## Pb₂V₂O₇ (Imma)
r2SCAN results
maximum atom-resolved spin moment: 0.000 Bohr magnetons

## FeScO₃ (R32), fixed FeGaO₃ cell
AM05 results
maximum atom-resolved spin moment: 3.484 Bohr magnetons
expt.: unstrained FeScO3 (R3c): ordered moment = 3.71 μB (for Fe, roughly, at 5 K)

## Mg₃Mn₂₀B₆ (Fm-3m)
PBE results
maximum atom-resolved spin moment: 1.500 Bohr magnetons

## NiSnNb2O8 (C2/m)
PBE+U results
maximum atom-resolved spin moment: 1.812 Bohr magnetons
orientationally averaged effective hole mass (harmonic average): 1.465 m₀